DFT results

Al$_{4}$In$_{2}$YGd (P4/mmm) by PBEsol → near-Fermi-level density of states (DOS, window half-width ≈ 0.2 eV) 0.434 states/eV per atom, degree of spin polarisation around E$_{F}$ -13.47 %, Voigt–Reuss–Hill shear modulus 55.86 GPa, Young's modulus (Voigt–Reuss–Hill average) 133.3 GPa, second-order elastic constant C$_{11}$ 143.1 GPa, second-order elastic constant C$_{12}$ 42.20 GPa
niobium tetratelluride (NbTe$_{4}$) (P4/mcc), +0.75% uniaxial deformation along [001] by r2SCAN → unit-cell edge length a 6.590 angstrom, c lattice constant 6.991 angstrom, crystallographic density D$_{x}$ 6.599 g/cm^3, average nearest-neighbor distance 2.904 angstrom, shortest Te nearest-neighbour distance 2.904 angstrom, distance from Te to its farthest first-shell neighbor 2.968 angstrom; vs experimental value: unstrained NbTe4 (P4/mcc): a = 6.503, c = 6.833 Å (X-ray diffraction)
LiYbAg2Sb2 (P-3m1), -1.5% biaxial strain in the (0001) plane by SevenNet-l3i5 (machine-learned potential) → volume per atom 22.7 Å³ per atom
NiTa$_{5}$ (P4/mmm) by r2SCAN → volume per atom 16.8 Å³ per atom